Benchmark for NaGa4 (I4/mmm)

Lattice constant a. Experiment gives 4.223 Å (Al4Ba type) and 4.23 Å (diffraction). Calculations give 4.201 Å with PBEsol, 4.283 Å with PBE and 4.19 Å with r2SCAN.

Lattice constant c. Experiment gives 11.19 Å (Al4Ba type) and 11.272 Å (diffraction). Calculations give 11.13 Å with r2SCAN, 11.41 Å with PBE and 11.25 Å with PBEsol.

Volume. Experiment gives 19.96 Å³/atom (diffraction) and 20.17 Å³/atom (diffraction). Calculations give 19.67 Å³/atom with PBE+D3(BJ), 20.14 Å³/atom with MS-B86bl, 19.85 Å³/atom with PBEsol, 18.7 Å³/atom with LDA, 19.56 Å³/atom with PET-OMAD-S (machine-learned potential), 19.3 Å³/atom with r2SCAN+rVV10, 20.93 Å³/atom with PBE, 20.78 Å³/atom with PET-OMat-S (machine-learned potential), 20.95 Å³/atom with MACE-MPA-0 (machine-learned potential), 23 Å³/atom with vdW-DF, 19.6 Å³/atom with r2SCAN, 20.06 Å³/atom with HSE06 and 19.8 Å³/atom with AM05.